Lu2AgCuS4 (space group Pm)
functional: PET-OMAD-S (machine-learned potential)
volume: 20.1 Å³/atom

BaCaTi2O6 (space group Amm2)
functional: r²SCAN
lattice parameter along the a axis: 7.818 Å
unit-cell edge length b: 5.579 Å
lattice parameter c: 5.618 Å

CoNiSi4(100) slab (space group P4/nmm), slab thickness = 7.5 Å
functional: GGA-PBE
DOS within ~0.2 eV of EF: 0.408 states/eV per atom

MnFeCo2 (space group Immm), (010) surface, 4.1 Å film
functional: GGA-PBEsol
magnetic moment: 2.44 μB per atom

Mg3Zn2O5(110) slab (space group I4/mmm), slab thickness = 4.2 Å
functional: GGA-PBEsol
electron affinity χ: 3.06 eV

D03 Mn3Si
functional: PET-OMat-S (machine-learned potential)
volume: 11.1 Å³/atom
lab value: volume 11.67 Å³/atom (diffraction)

In5GaAs2P4 (space group P1)
functional: r²SCAN
remark: doubtful: it includes the strain energy of another functional's geometry
E_f: -0.39 eV/atom

ZnHgTi2O4Cl4, two-dimensional crystal
functional: DFT-LDA
remark: doubtful
electron affinity χ: 5.69 eV

Pb2CdAs2(100) slab (space group Cmc21), slab thickness = 6.7 Å
functional: GGA-PBE
specific surface energy: 0.40 J/m²

WSTe (space group P63mc), two-dimensional crystal, 2-layer
functional: GLLB-SC
remark: doubtful: the gap is so narrow that the bands may be crossed or inverted
calculated lowest direct bandgap: 0.499 eV

SiO2(010) slab (space group Pna21), slab thickness = 7.1 Å
functional: GGA-PBEsol
electron affinity χ: 4.35 eV
lab value: SiO2 (phase not stated): electron affinity 0.9 eV

Bi2Te3 (space group R-3m), two-dimensional crystal, 2-layer
functional: PBE+D3(BJ)
conduction-band effective mass: 0.08 m0

Sn3GeO8 (space group Cmmm), neutral O monovacancy (V_O) (site 1 of 3), 24-atom supercell, elemental reference states
functional: PBE+D3(BJ)
remark: doubtful: it includes the strain energy of another functional's geometry
energy of formation: 3.68 eV

scotlandite (PbSO3)
functional: SevenNet-l3i5 (machine-learned potential)
volume: 15.6 Å³/atom
lab value: volume 14.77 Å³/atom (diffraction)

LiAl3(100) slab (space group I4/mmm), slab thickness = 8.1 Å
functional: GGA-PBE
calculated band gap: 0.00 eV

HfZrTa2Nb2N6 (space group Cm)
functional: MACE-MPA-0 (machine-learned potential)
GH: 163.0 GPa
E_VRH: 417.3 GPa
highest zone-center phonon frequency of the computed cell: 634.6 cm^-1
energy of mixing ΔE_mix (reference states: HfTaNbN3 and ZrTaNbN3, both in space group Cm): -6.515 meV atom⁻¹
ν (Hill average): 0.280
longitudinal acoustic velocity (polycrystalline average): 6.907 km s⁻¹

Al(001) slab, slab thickness = 10.0 Å
functional: r²SCAN
calculated band gap: 0.00 eV
lab value: bulk Al (Fm-3m): band gap 0 eV (a metal, no gap)

Au, Cu at a substitutional site (Cu_Au), substituted fraction x = 1/27
functional: DFT-LDA
energy of substitution: 0.00 eV

Na3PaF8 (space group I4/mmm), neutral F monovacancy (V_F), 24-atom supercell, elemental reference states
functional: r²SCAN
remark: doubtful: it includes the strain energy of another functional's geometry
energy of formation: 4.62 eV

AuGaTe2(11-20) slab (space group P3m1), slab thickness = 8.8 Å
functional: DFT-LDA
ionization potential (IP): 5.24 eV

CdTe(110) slab, slab thickness = 7.0 Å
functional: GGA-PBE
remark: doubtful: it includes the strain energy of another functional's geometry
specific surface energy: 0.22 J/m²

L12 LaTl3 (space group Pm-3m), Tl-site Cd (Cd_Tl), substituted fraction x = 1/24
functional: vdW-DF-cx
DOS within ~0.4 eV of EF: 0.437 states/eV per atom

Hf2ZrC3(10-10) slab (space group P-3m1), slab thickness = 8.6 Å
functional: SevenNet-0 (machine-learned potential)
specific surface energy: 3.63 J/m²

monoclinic AlNbO4(100) slab, slab thickness = 11.7 Å
functional: revPBE
remark: doubtful: it includes the strain energy of another functional's geometry
specific surface energy: 1.29 J/m²

HgTe(110) slab (space group F-43m), slab thickness = 9.4 Å
functional: GGA-PBE
electron affinity χ: 4.34 eV
lab value: HgTe (F-43m): electron affinity 5.5 eV

rock-salt ZrN(001) slab, slab thickness = 11.4 Å
functional: r²SCAN
DOS within ~0.2 eV of EF: 0.314 states/eV per atom

HfTiGeSi3 (space group C2), neutral Hf on the Ge site (Hf_Ge), periodic cell with 36 atoms
functional: GGA-PBEsol
DOS within ~0.4 eV of EF: 0.390 states/eV per atom

Sn2Si6GeC7 (space group Imm2)
functional: GGA-PBE
D_calc: 4.445 g/cm^3
mean distance to the closest neighbouring atom: 1.990 Å
lattice parameter along the a axis: 6.563 Å
unit-cell edge length b: 6.771 Å
lattice parameter c: 9.461 Å
average distance from Ge to its 4 nearest neighbors: 2.261 Å

Cd4S2SeTe (space group Pm)
functional: r²SCAN
lattice parameter along the a axis: 7.068 Å
unit-cell edge length b: 4.326 Å
lattice parameter c: 7.484 Å
D_calc: 5.228 g/cm^3
mean distance to the closest neighbouring atom: 2.598 Å
average distance from Cd to its 4 nearest neighbors: 2.653 Å

Ga4AlSb5 (space group Cm), Sb-site Si (Si_Sb) (site 1 of 5), substituted fraction x = 1/15
functional: DFT-LDA
remark: doubtful: it includes the strain energy of another functional's geometry
energy of substitution: 0.64 eV

HfTa2C3 (space group P-3m1), C-site B (B_C) (next to 3 Hf and 3 Ta), substituted fraction x = 1/12
functional: GGA-PBEsol
DOS within ~0.4 eV of EF: 0.274 states/eV per atom

alpha-PbO2-type TiO2(010) slab, slab thickness = 5.6 Å
functional: HSE
calculated lowest direct bandgap: 4.326 eV
lab value: bulk TiO2 (anatase, I41/amd): smallest direct gap 3.5 eV